Calculated properties

Rb<sub>2</sub>GeCl<sub>6</sub> [Fm-3m, cubic]; r2SCAN+SOC; valence split off energy 0.070 eV; valence spin splitting 0.00 meV; valence spin splitting coefficient α 0.00 eV Å; conduction spin splitting 0.00 meV; conduction spin splitting coefficient α 0.00 eV Å
SrPb<sub>2</sub>CrF<sub>8</sub> [P-1, triclinic]; r2SCAN+U; nearest neighbours (Cr–F) 1.97 Å; nearest neighbours (Pb–F) 2.39 Å; nearest neighbours (Sr–F) 2.47 Å
RbH<sub>2</sub>Cl [Pmmn, orthorhombic]; r2SCAN+rVV10; field gradient Vzz (Rb) 3.99 ×10²¹ V/m²; field gradient's asymmetry (Rb) 0.02; quadrupole coupling size (Rb) 12.9 MHz; highest NQR line (Rb) 6.44 MHz; field gradient Vzz (H) 3.18 ×10²¹ V/m²; field gradient's asymmetry (H) 0.01
CuMn3Cl8 [C2/m]; r2SCAN+U+rVV10 shifted to the HSE06 gap; calculated onset above band gap 0.31 eV; onset of direct absorption at 10 per μm 3.55 eV; direct absorption at 589 nm 3.0 per μm; efficiency of an ideal solar cell 0.5 μm thick by direct absorption 17.5 %
Zr<sub>3</sub>VPt<sub>12</sub> [P4/mmm, tetragonal]; DFT-r2SCAN; volume 15.9 Å³/atom
ErSF [P4/nmm, tetragonal]; DFT-r2SCAN; volume 15.6 Å³/atom; vs observed: volume = 15.94 Å³/atom (diffraction)
La<sub>5</sub>Ni<sub>2</sub>Cu<sub>5</sub> [C2/m, monoclinic]; DFT-r2SCAN; absorption of a small sphere in water (400 to 700 nm) 21 μm²/μm³; absorption of a small sphere in water (700 to 1350 nm) 5.1 μm²/μm³
CsRb2H3 [P-3m1]; r2SCAN+rVV10; volume 27.8 Å³/atom
Ca3Zn9Ge2 [Immm]; DFT-r2SCAN; resistivity times mean free path along worst axis 21.4 ×10⁻¹⁶ Ω m²
K<sub>3</sub>Nb<sub>2</sub>S<sub>11</sub> [C2/c, monoclinic]; r2SCAN+rVV10; hole mass (along c) 14 m_e; hole mass (along b) 29 m_e
Ba<sub>6</sub>AuZn<sub>5</sub> [Cmmm, orthorhombic]; DFT-r2SCAN; unscreened plasma energy of free electrons 3.89 eV; least unscreened plasma energy over polarisations 3.74 eV; lowest plasmon 3.43 eV; width of clear window above plasmon 0.00 eV; plasmonic quality −ε1/ε2 at 633 nm 0.17; sunlight absorbed by an opaque piece 37 %
Y<sub>6</sub>RuIr<sub>5</sub> [Immm, orthorhombic]; DFT-r2SCAN; colour CIELAB (L*) 77; colour CIELAB (a*) 7; colour CIELAB (b*) 23; colour CIELAB (C*) 24
Li<sub>4</sub>CrVO<sub>6</sub> [C2, monoclinic]; r2SCAN+U; magnetisation 0.35 T
ordered AlSb<sub>0.125</sub>As<sub>0.875</sub> [F-43m, cubic]; DFT-r2SCAN; bulk modulus 72 GPa
K<sub>4</sub>RaU<sub>3</sub>O<sub>12</sub> [R-3m, rhombohedral]; DFT-r2SCAN; distance to the next valence band 0.00 eV
Y<sub>3</sub>RhIr<sub>2</sub>Zn<sub>3</sub> [P-62m, hexagonal]; DFT-r2SCAN; states at Fermi level with spin-orbit coupling 0.44 per eV per atom; cohesive energy with spin-orbit coupling 4.58 eV/atom
lithium copper uranium chloride (LiCu2UCl8) [P-1]; r2SCAN+U; effective density of valence states at 300 K 2e+20 per cm³; distance to the next valence band of its spin 0.06 eV; distance to the valence top of the other spin 0.32 eV
Pd<sub>2</sub>Cu [P6<sub>3</sub>/mmc, hexagonal]; DFT-r2SCAN; interband ε2 (3 eV) 11; interband ε2 (5 eV) 5.3
CsEuAsS3 [P2_1/c]; r2SCAN+rVV10; band centre from the valence band top (filled shells, As 4s) -12.38 eV; electrons per atom (filled shells, As 4p) 2.8; electrons per atom (filled shells, S 3p) 4.7; band centre from the valence band top (filled shells, S 3p) -3.98 eV
Sc3Pt2AuIn3 [P-62m]; DFT-r2SCAN; field gradient Vzz (Sc) 2.36 ×10²¹ V/m²; field gradient's asymmetry (Sc) 0.07; quadrupole coupling size (Sc) 12.5 MHz; highest NQR line (Sc) 2.68 MHz; field gradient Vzz (In) 11.9 ×10²¹ V/m²; field gradient's asymmetry (In) 0.79
KLi<sub>2</sub>NpBr<sub>6</sub> [R3, rhombohedral]; r2SCAN+U; mean Bader charge (K) 0.86 e; mean Bader charge (Li) 0.92 e; mean Bader charge (Np) 2.01 e; mean Bader charge (Br) -0.78 e
Hf<sub>3</sub>MnCo<sub>2</sub> [P4/mmm, tetragonal]; DFT-r2SCAN; mean Bader charge (Hf) 1.28 e; mean Bader charge (Mn) -1.23 e; mean Bader charge (Co) -1.31 e
Mg3NiRh2Sn3 [P-62m]; DFT-r2SCAN; wavelength (dip in reflectance) 480 nm; reflectance (dip in reflectance) 42 %
KNaZrCl6 [P-31c]; r2SCAN+rVV10; mean Bader basin volume (K) 21.6 Å³; mean Bader basin volume (Na) 9.1 Å³; mean Bader basin volume (Zr) 11.6 Å³; mean Bader basin volume (Cl) 35.4 Å³
Rh<sub>2</sub>AsTe [P4mm, tetragonal]; r2SCAN+rVV10; electrons per atom (filled shells, Rh 4d) 8.2; band centre from the Fermi level (filled shells, Rh 4d) -3.32 eV; electrons per atom (filled shells, As 4s) 1.7; band centre from the Fermi level (filled shells, As 4s) -11.46 eV; electrons per atom (filled shells, As 4p) 3.3; band centre from the Fermi level (filled shells, As 4p) -4.04 eV
Hf<sub>5</sub>Rh<sub>6</sub>In [Immm, orthorhombic]; DFT-r2SCAN; resistivity times mean free path along worst axis 26.1 ×10⁻¹⁶ Ω m²
CoPtSbO<sub>6</sub> [P-31c, trigonal]; r2SCAN+U; magnetisation 0.46 T; spin polarisation at Fermi level -90 %
KPb2 [P63/mmc]; DFT-r2SCAN; absorption of a small sphere in water (400 to 700 nm) 26 μm²/μm³; absorption of a small sphere in water (700 to 1350 nm) 4.2 μm²/μm³
Ca4MnTa3N8 [R-3m]; DFT-r2SCAN; site moments (Mn) 3.94 μB
RbKCuCl<sub>4</sub> [P2<sub>1</sub>/m, monoclinic]; r2SCAN+U+rVV10; energy above hull 41 meV/atom; density 2.83 g/cm³
Zr2NbSe4 [C2/m]; DFT-r2SCAN; bulk modulus 78 GPa
FrLiZnTe2 [I-4m2]; r2SCAN+rVV10 shifted to the HSE06 gap; calculated onset above band gap 0.09 eV; onset of direct absorption at 10 per μm 3.12 eV; direct absorption at 589 nm 0.00 per μm; efficiency of an ideal solar cell 0.5 μm thick by direct absorption 14.4 %